Simulation summary

Zn₂CuNiAg₂Ti₂ (space group P4̄m2, #115) by r2SCAN -> atomic volume 14.4 Å³ per atom
NaBO₂ (space group Cmc2₁, #36), -3% uniaxial strain along [010] by PET-OMat-S+D3(BJ) (machine-learned potential) (remark: doubtful: it relaxed to a cell whose proportions differ from the given one's by over 8%) -> atomic volume 13.0 Å³ per atom [measured: unstrained NaBO2 (R-3c): volume = 11.08 Å³/atom (diffraction)]
CaP4 (space group P21/c) by r2SCAN -> atomic volume 23.1 Å³ per atom
MgCoGe (space group P4/nmm), +0.75% biaxial strain in the (001) plane by r2SCAN+rVV10 -> atomic volume 15.2 Å³ per atom
PbFCl-type LaSeF (space group P4/nmm, #129) by PBEsol -> atomic volume 19.9 Å³ per atom
AlNb4 (space group C2/m) by r2SCAN+SOC -> atomic volume 17.6 Å³ per atom
Ba4PO (space group P2/m) by BEEF-vdW -> atomic volume 41.5 Å³ per atom
AgBaP (space group P6̄m2, #187) by PBEsol -> atomic volume 25.2 Å³ per atom [measured: AgBaP (P63/mmc): volume = 25.76 Å³/atom (diffraction)]